First-principles data

FeRu4Si (P-6m2) was studied in r2SCAN, where its theoretical band gap equals 0.00 eV.
Al2 B1 Ga1 N4 (Pmn21) was studied in r2SCAN, where its volume equals 9.3 Å³ per atom.
In the lab, AgInSe2 (I-42d) shows a band gap of 1.24 eV (single crystal, 80 K, optical absorption edge). Within HSE06, AgInSe2 (silver indium selenide) (P3m1) is found to have a theoretical band gap of 0.86 eV.
O4 Tc1 Zr1 (P2/c) was studied in r2SCAN, where its theoretical band gap equals 1.88 eV.
Within r2SCAN, Fe1 Mn2 V3 (P-3m1) is found to have a shear modulus of 91 GPa and a Young's modulus of 210 GPa.
Within r2SCAN, In1 N3 W1 (C2/c) is found to have a volume of 13.6 Å³ per atom.
Within r2SCAN, Fe4 Ge2 Rh2 Si4 Y3 (I4/mmm) is found to have a formation energy of -0.74 eV per atom.
Sc2HfSi (I-4) was studied in r2SCAN, where its formation energy equals -0.47 eV per atom.
Fr5 In1 Te4 (C2) was studied in r2SCAN+rVV10, where its volume equals 51.4 Å³ per atom.
Ca3Pm3Tl2ON (P4mm) was studied in r2SCAN+rVV10 (remark: 4f moments left out), where its net magnetic moment equals 0.00 μB per atom.
Within r2SCAN, NbVCo (Imma) is found to have a net magnetic moment of 0.00 μB per atom.
Within r2SCAN, Co3 Ga2 Ge1 (Cmmm) is found to have a density of 9.20 g/cm³, an energy above competing phases of 56 meV/atom, a cohesive energy of 4.06 eV/atom and a states at Fermi level of 0.34 per eV per atom.
Within r2SCAN, Ca2 Cu1 Se3 (P3m1) is found to have a density of 4.39 g/cm³, an energy above competing phases of 27 meV/atom, a cohesive energy of 4.20 eV/atom and a states at Fermi level of 0.26 per eV per atom.
Within r2SCAN, ZnAl2S4 (I-4) is found to have a formation energy of -1.20 eV per atom.
Within r2SCAN, Ba1 Ca2 O3 (P21/m) is found to have a volume of 16.0 Å³ per atom.
Within r2SCAN, Hf3 O5 (P21) is found to have a volume of 12.1 Å³ per atom.
Within r2SCAN, VCr3Al2 (P4mm) is found to have a volume of 13.7 Å³ per atom.
Within r2SCAN+DMFT at 600 K with a fixed double counting, paramagnetic, Cu1 Li6 N3 Ni2 (P-3m1) (double counting: fixed, bands: r2scan, kelvin: 600) is found to have a paramagnet's gap by DMFT of 0.0 eV, a paramagnet's largest lasting local moment along one axis by DMFT of 0.43 μB and a largest instantaneous local moment along one axis by DMFT of 1.07 μB.
When TiO2 (rutile, P42/mnm) is measured, the mean surface energy is 2.2 J/m² (surface enthalpy). Within r2SCAN, the (11-1) facet of TiO2 (titanium dioxide) (C2) is found to have a surface energy of 0.77 J/m².
Cs1 F5 V1 (Pnma) was studied in r2SCAN+U, where its bulk modulus equals 21 GPa.
Ga4Ge3 (C2/m) was studied in r2SCAN, where its theoretical band gap equals 0.00 eV.
Within r2SCAN+rVV10, Bi1 Cu1 Se2 (Pnma) is found to have a theoretical least direct gap of 0.72 eV.
Zn7FeScO10 (R3m) was studied in LDA+U, where its twist of the spin spiral, by the generalised Bloch theorem equals 368 ° per nm.
Pd3 Si3 Ti1 (Cmc21) was studied in r2SCAN, where its density equals 7.43 g/cm³, its energy above competing phases equals 44 meV/atom, its cohesive energy equals 5.05 eV/atom and its states at Fermi level equals 0.32 per eV per atom.
Within r2SCAN+U, Cr3 Ni1 O6 (R3) is found to have a formation energy of -2.03 eV per atom.
Cu1 F2 Li1 Na1 O1 (P1) was studied in r2SCAN, where its volume equals 10.1 Å³ per atom.
Mg11Ni2Mn7Ge10O40 (R-3m) was studied in r2SCAN+U, where its density equals 4.86 g/cm³ and its energy above competing phases equals 7 meV/atom.
As measured, BiFeO3 (perovskite) has a saturation moment per atom of 0.01 μB (in a saturating field, 5 K, weak ferromagnetism of canted antiferromagnet, epitaxial film, SQUID magnetometry). Within r2SCAN+U, BiFeO3 (P213) is found to have a net magnetic moment of 0.00 μB per atom.
Within r2SCAN+rVV10, the (021) facet of As4 Te4 (P21/c) is found to have a surface energy of 0.25 J/m².
Fe2 Mo1 W1 (R3m) was studied in PBEsol (remark: the magnetic order is undecided), where its largest atomic moment equals 1.42 μB, its magnetisation equals 0.00 T, its size of the spin polarisation at Fermi level equals 0.00 % and its lead of parallel spins over the best other order equals -7 meV per magnetic atom.
Within PET-MAD, harmonic, on a structure that the potential relaxed and DFT didn't, Cu1 S4 Sb1 Ti1 (Pnma) is found to have a lowest optical phonon at Γ (negative if imaginary) by a learned potential of 37 cm⁻¹, a highest phonon at Γ without the LO shift by a learned potential of 371 cm⁻¹, a lowest phonon among the waves that double the cell (negative if imaginary) by a learned potential of 27 cm⁻¹ and a top of the phonon spectrum by a learned potential of 371 cm⁻¹.
Ca3 La2 N4 (P-1) was studied in r2SCAN, where its volume equals 19.4 Å³ per atom.